Computed values

| Compound | Space group | Case | Method | Remark | Result | expt. |
|---|---|---|---|---|---|---|
| NaTiS2 | P-3m1 | at 10 GPa | DFT-PBEsol | - | electronic DOS in a window of about ±0.2 eV centered on the Fermi energy 0.455 states/eV per atom; average electron speed at the Fermi level 4.062 10⁵ m/s | - |
| MnMg₆As₂ | No. 190 | - | DFT-PBEsol | not the ground state | average volume per atom 19.9 A^3/atom | - |
| CuPdAsO | No. 129 | - | DFT (LDA) | - | electronic DOS in a window of about ±0.2 eV centered on the Fermi energy 0.523 states/eV per atom | - |
| MoIr2Co | Ama2 | - | TM | - | electronic DOS in a window of about ±0.2 eV centered on the Fermi energy 0.635 states/eV per atom; spin polarization near the Fermi level 6.18 %; maximum atom-resolved spin moment 1.108 Bohr magnetons | - |
| CoSi | No. 198 | at the lattice parameters of VSi | PET-OMAD-S (machine-learned potential) | - | bulk modulus K 42 GPa | unstrained CoSi (P213): bulk modulus 207 GPa |
| Ir2CuZn5 | I4/mmm | - | DFT-r2SCAN | - | electronic DOS in a window of about ±0.2 eV centered on the Fermi energy 0.359 states/eV per atom | - |
| VPd5Te | P4/mmm | +0.75% uniaxial strain along [001] | PBEsol+DMFT | - | max. long-lived d moment (PM state) 2.122 Bohr magnetons; maximum instantaneous local moment of a d shell 2.641 Bohr magnetons | - |
| Ge₃Si₂C | No. 156 | at a pressure of 6 GPa | DFT-HSE06 | - | calculated energy gap 0.00 eV | - |
| Rh₂MnY | No. 47 | - | DFT-r2SCAN | doubtful: it includes the strain energy of another functional's geometry | formation energy per atom -0.64 eV atom⁻¹ | - |
| SiO₂ | No. 9 | - | DFT-HSE06 | - | calculated energy gap 7.42 eV | SiO2 (amorphous, fused silica): band gap 9.0 eV (298 K) |
| ordered ZnSe₀.₁₂₅Te₀.₈₇₅ | No. 25 | +1.2% [100]/[001] shear strain | PET-OMat-S (machine-learned potential) | - | strain-induced change in total energy 0.374 meV per atom; shear component of the stress tensor 0.345 GPa | - |
| CuCoRhF6 | P312 | - | AM05+U | - | average volume per atom 12.1 A^3/atom | - |